Computed values

Zr2Ti2PbSb [#107] / PET-OMAD-S (machine-learned potential) / average volume per atom 20.5 Å3/atom
TaNbNi4Al6 [I4/mmm] / HSE06 / formation enthalpy -0.62 eV atom⁻¹
KCoO2 [P4/nmm] / r²SCAN+SOC (remark: not the ground state) / largest atomic spin magnetic moment 2.947 μB / magnitude of the largest atomic orbital magnetic moment 0.075 μB
MnGa [#63] / HSE06 / minimum optical phonon frequency ω_min at the Γ point (imaginary modes negative) 71.89 cm-1
MoMgZn2 [P4/mmm] / r2SCAN / average volume per atom 15.5 Å3/atom
Ca2PbBr6 [#12] / DD-r²SCANH / theoretical E_g (direct) 5.538 eV
wurtzite CdSe [#186], (11-20) in-plane biaxial strain of +0.8% / PBEsol / strain energy E_s 0.593 meV per atom / mean in-plane stress σ_∥ (positive = tensile) 0.566 GPa
ScAgO2 [P63/mmc] / PBEsol / average electron effective mass 0.58 m0
Ni4Cu3 [R3], on the lattice of Pt4Cu3 / PBEsol / density of states within about 0.2 eV of the Fermi energy 1.381 states/eV per atom / near-E_F spin polarization -65.76 % / largest atomic spin magnetic moment 0.526 μB
In4SeS5 [Cm] / HSE06+D3(BJ) (remark: doubtful) / average electron effective mass 0.38 m0
MgCo5 [#189], lattice fixed to that of MgRh5 / HSEsol (remark: doubtful: a control may not isolate what it is meant to, or may not be quite as described) / magnetic moment 1.63 Bohr magnetons per atom
SnGe2As3 [Cm] / rVV10 / Voigt–Reuss–Hill shear modulus 21.83 GPa / polycrystalline Young's modulus (Hill) 54.28 GPa / highest Gamma-point phonon wavenumber of the calculated cell 259.8 cm-1 / ΔE_mix vs. C2/m GeAs and C2/m SnAs 13.49 meV per atom / ν_VRH 0.243
KAuC2 [#131], (001) in-plane biaxial strain of +2.4% / HISS / theoretical E_g (direct) 3.435 eV
RbCsPtC2 [P3m1] / PBEsol (remark: doubtful) / low-frequency dielectric constant 14.4
Cu2CrAlO4 [C2/m] / PBEsol+DMFT / maximum PM-phase persistent d-shell moment 2.880 μB / largest unscreened (instantaneous) d-shell local moment 3.035 μB
PbCd5Se6 [#146] / r2SCAN / average volume per atom 30.3 Å3/atom
Cd4HgSe2Te3 [#160] / PET-MAD-S 1.6+D3(BJ) (machine-learned potential) / minimum optical phonon frequency ω_min at the Γ point (imaginary modes negative) 17.52 cm-1 / average lattice thermal conductivity at 300 K 1.107 W m⁻¹ K⁻¹ / κ_ph(300 K) perpendicular to the c axis 1.233 W m⁻¹ K⁻¹ / directionally averaged lattice thermal conductivity at 300 K without isotope scattering 1.113 W m⁻¹ K⁻¹
MgGa2O4 [#63] / SG4 / average electron effective mass 0.25 m0
YScPd2Ga2 [#164] / PET-OMAD-S (machine-learned potential) / minimum optical phonon frequency ω_min at the Γ point (imaginary modes negative) 75.65 cm-1
CoNiZnSn [#216] / PBEsol / B_0 161 GPa
In2Ga3AlN6 [#156] / GFN1-xTB (tight binding) / minimum optical phonon frequency ω_min at the Γ point (imaginary modes negative) 40.38 cm-1
Sb4GaNAs4 [#82] / r2SCAN / average volume per atom 24.7 Å3/atom
Ag2PbBr4 [#12], (010) in-plane biaxial strain of +1.5% / PBEsol / average volume per atom 31.6 Å3/atom
wurtzite-stannite MgCu2SiS4, (010) in-plane biaxial strain of -3.6% / r2SCAN / lattice parameter a 7.272 Å / unit cell dimension b 6.647 Å / unit-cell parameter c 5.948 Å / crystallographic density D_x 3.554 g/cc / ⟨d_NN⟩ 2.193 Å / minimum distance from S to its nearest neighbors 2.118 Å [experimental value: MgCu2SiS4 (Pmn21): a = 7.563, b = 6.448, c = 6.179 Å (single crystal, single-crystal X-ray diffraction, on the paper's own axes); unstrained MgCu2SiS4 (orthorhombic, Pmn21): density = 3.392 g/cm³ (from X-ray cell)]